NaLi2BiI6 in R3, -1.5% biaxial strain in the (0001) plane by PET-OMat-S (machine-learned potential) => total energy per atom referenced to zero strain 1.423 meV atom⁻¹, avg. in-plane stress (+ = tension) -0.427 GPa
Y4Sb2S3 in P-3m1 by LDA (remark: doubtful: it includes the strain energy of another functional's geometry) => formation energy -1.65 eV atom⁻¹
TiNb5 in C2/m by r2SCAN => calculated E_gap 0.00 eV
Cd4Hg2SSe5 in P3m1 by PBEsol => bulk modulus 53 GPa
InGaBSb3 in Cc by HSE06 => calculated direct band gap 1.011 eV, hole eff. mass (directional harmonic avg.) 0.156 m0
Sc6TeSe12 in R-3 by SevenNet-0 (machine-learned potential) => bulk modulus 56 GPa
Ta3Ni in Pm-3n by EAM (force field) => mean atomic volume 16.5 Å3/atom
Ca10CuAg in I4/mmm, -1.2% biaxial strain in the (110) plane by HSE06 => density of electronic states g(E) within roughly 0.4 eV on either side of the Fermi level 0.806 states/eV per atom, total energy per atom referenced to zero strain 1.598 meV atom⁻¹, avg. in-plane stress (+ = tension) -0.535 GPa
Sr2Sn in Fm-3m by r2SCAN => ρ 3.797 g/cc, mean distance to the closest neighbouring atom 3.469 Å, unit-cell parameter a 8.012 Å, average of the 8 shortest interatomic distances from the Sn site 3.469 Å; vs observed: Sr2Sn (NiSiTi type, Pnma): density 4.29 g/cm³ (X-ray diffraction)
LiSrP in P-6m2, -1.2% biaxial strain in the (11-20) plane by AM05 (remark: without LO-TO splitting) => highest phonon wavenumber at q = 0 (without LO–TO splitting) 458 cm-1
ZnPbAs2 in R3m by LDA (remark: doubtful: it includes the strain energy of another functional's geometry) => formation energy 0.03 eV atom⁻¹
Bi2ScAlO6 in R3, -0.75% biaxial strain in the (0001) plane by r2SCAN => mean atomic volume 12.3 Å3/atom
SrMgS2O8 in R-3 by r2SCAN => unit-cell parameter a 4.794 Å, unit cell dimension c 21.25 Å, ρ 3.581 g/cc, mean distance to the closest neighbouring atom 1.638 Å
Hf4N in Pm-3m, -2.25% uniaxial strain along [001] by PBEsol+SOC => density of electronic states g(E) within roughly 0.2 eV on either side of the Fermi level 0.868 states/eV per atom, total energy per atom referenced to zero strain 5.567 meV atom⁻¹, uniaxial stress σ (positive in tension) -4.606 GPa
WCuIrRh in I-4m2 by HSE06 (remark: without LO-TO splitting) => highest phonon wavenumber at q = 0 (without LO–TO splitting) 230 cm-1
VCr7 in I4/mmm by r2SCAN (remark: doubtful: a missing or small moment may come from starting with too little spin, or none) => formation energy 0.19 eV atom⁻¹
Rb2Na4Ag2S3O in Pm by PBE0+SOC => mean atomic volume 27.1 Å3/atom
AgC2N3 in Cmcm by MACE-MPA-0+D3(BJ) (machine-learned potential) (remark: doubtful: it relaxed to a cell whose proportions differ from the given one's by over 8%) => mean atomic volume 15.3 Å3/atom; vs observed: AgC2N3 (Pnma): volume 14.53 Å³/atom (diffraction)
Mg2CdO3 in Cmcm by HSE06+BSE => refractive index at 589 nm including excitonic effects 2.008
Sc2HfN in Immm by rVV10 => density of electronic states g(E) within roughly 0.2 eV on either side of the Fermi level 0.838 states/eV per atom, Fermi velocity averaged over the Fermi surface 2.702 10⁵ m/s
Y2LiSi2 in P4/mbm, on the lattice of Y2IrSi2 by AM05 (remark: doubtful) => density of electronic states g(E) within roughly 0.2 eV on either side of the Fermi level 0.488 states/eV per atom
Hf2Si3C5 in I-4m2 by PBEsol => density of electronic states g(E) within roughly 0.2 eV on either side of the Fermi level 0.091 states/eV per atom, G_VRH 56.70 GPa, polycrystalline Young's modulus (Hill) 154.5 GPa, c11 365.4 GPa, c12 47.71 GPa, c13 136.4 GPa
CuZn2WAs4 in I-42m by MACE-MPA-0 (machine-learned potential) => mean atomic volume 22.8 Å3/atom
Ba3Sc2Cu2O5Te2 in I4/mmm by HSE06 => mean atomic volume 18.6 Å3/atom
TaVB4 in P6/mmm by r2SCAN => formation energy -0.73 eV atom⁻¹
LaPd2SbAs in Cmcm, on the lattice of LaMn2SbAs by HSE06 => density of electronic states g(E) within roughly 0.2 eV on either side of the Fermi level 0.555 states/eV per atom
FeC2N2S2 in C2/m, -0.75% uniaxial strain along [100] by r2SCAN (remark: not the ground state) => total magnetic moment per atom 0.57 Bohr magnetons per atom
ordered Hf0.5Ti0.5Si2C3 in Cm by PET-MAD-S 1.6 (machine-learned potential) (remark: without LO-TO splitting) => highest phonon wavenumber at q = 0 (without LO–TO splitting) 823 cm-1
ordered Lu2Si0.5Ge1.5O7 in R-3m by PBEsol => mean atomic volume 10.5 Å3/atom
rock-salt ZrN, -1.6% biaxial strain in the (111) plane by AM05 => density of electronic states g(E) within roughly 0.2 eV on either side of the Fermi level 0.315 states/eV per atom, Fermi velocity averaged over the Fermi surface 10.28 10⁵ m/s, avg. in-plane stress (+ = tension) -7.162 GPa
tetragonal Fe2B by SevenNet-l3i5 (machine-learned potential) => lowest zone-center optical phonon frequency (negative if imaginary) -25.91 cm-1
Ge3Se2Te in C2/c by PET-MAD-S 1.6 (machine-learned potential) (remark: without LO-TO splitting) => highest phonon wavenumber at q = 0 (without LO–TO splitting) 178 cm-1